DFT results

[HSEsol] (11-20) MnRh3Ga2 surface (space group P-3m1, No. 164), 8.5 Å film: calculated band gap = 0.00 eV
[HSE06] MoVC2, (10-10) film, about 10 Å thick, with Ge for the outermost C: calculated band gap = 0.00 eV
[HSE06] Fr2Sb2As (space group Fmmm, No. 69): calculated band gap = 0.77 eV
[HSE06] TiPtCuAl (space group F-43m, No. 216): calculated band gap = 0.00 eV
[LDA] Ti5In4 (space group I4/mmm, No. 139): calculated band gap = 0.00 eV
[PBEsol+DMFT] Pd4Ni4Pt (space group I4/mmm, No. 139): calculated band gap = 0.00 eV
[r²SCAN+rVV10] HfZr2Ru3Co3Al3 (space group Imm2, No. 44) (remark: doubtful: the gap is so narrow that the bands may be crossed or inverted): calculated band gap = 0.09 eV
[HSE06] Y3PdAl3Si2, (10-10) film, about 12 Å thick (on the ordered crystal's own axes), with Lu for the outermost Y: calculated band gap = 0.00 eV
[HSE12] monoclinic HfO2 (space group P21/c, No. 14): calculated band gap = 6.13 eV [lab value: band gap = 5.7 eV (monoclinic)]
[HSE06] CaIn2Ir4Ge4 (space group I-42m), (100) surface, 10.3 Å film: calculated band gap = 0.00 eV
[HISS+SOC] (110) TaNbVW surface (space group F-43m, No. 216), 6.7 Å film: calculated band gap = 0.00 eV
[HISS+SOC] Pb2SeTe (space group I41/amd), (100) surface, 6.3 Å film: calculated band gap = 1.40 eV [lab value: bulk PbSe0.5Te0.5 (alloy, Fm-3m): band gap = 0.3 eV (300 K, optical gap)]
[HSE06] (001) PbO surface (space group P212121, No. 19), 13.0 Å film: calculated band gap = 2.72 eV [lab value: bulk PbO (phase not stated): band gap = 1.9 eV (298 K)]
[HSE06] SrCaAuAg, (110) film, about 8 Å thick, with Zn for the outermost Ag: calculated band gap = 0.00 eV
[HSE06] (110) NbW2Ge2Si4 surface (space group I4mm, No. 107), 6.9 Å film: calculated band gap = 0.00 eV
[HSEsol] Fe5Co3PtNi (space group P4mm): calculated band gap = 0.00 eV